| formula | symmetry | system | functional | volume [Å³ per atom] | experimental value |
|---|---|---|---|---|---|
| FeGe2 (iron digermanide) | I4/mcm, #140 | - | r2SCAN | 14.3 | - |
| hexagonal close-packed rhenium | - | - | PBE | 14.9 | volume 14.71 Å³/atom (diffraction) |
| SrO2 (strontium peroxide) | I4/mmm, #139 | - | r2SCAN+rVV10 | 13.7 | volume 13.76 Å³/atom (diffraction) |
| NbS | P4/nmm | - | r2SCAN | 15.9 | NbS (P-6m2): volume 15.55 Å³/atom (diffraction) |
| Pt3Si | Pm-3m, #221 | - | PBE | 14.9 | - |
| Al2YLaO6 | R32, #155 | - | r2SCAN | 10.6 | - |
| Li7LaP2 | R-3m | - | r2SCAN | 17.8 | - |
| Al4Ga2Pt3 | P4/mbm, #127 | - | r2SCAN | 16.9 | - |
| RbBiF4 | P4/mmm | - | r2SCAN | 17.5 | - |
| BaTh2Si6 | P6/mmm | - | r2SCAN+rVV10 | 21.8 | - |
| RbOH | Pnma | - | r2SCAN | 16.8 | - |
| Na3YCl6 | Fddd | - | r2SCAN+rVV10 | 25.2 | Na3YCl6 (P21/c): volume 25.23 Å³/atom (293 K, diffraction) |
| Ni2Si (dinickel silicide) | P-62m, #189 | spin-restricted | r2SCAN | 10.7 | Ni2Si (P63/mmc): volume 10.22 Å³/atom (diffraction) |
| Y5Li2Cs3O10 | P3m1, #156 | - | r2SCAN | 16.4 | - |
| Al9Ni2Ba | P6/mmm, #191 | - | r2SCAN | 17.8 | - |
| K3BN2 | P21/c | - | r2SCAN | 19.4 | - |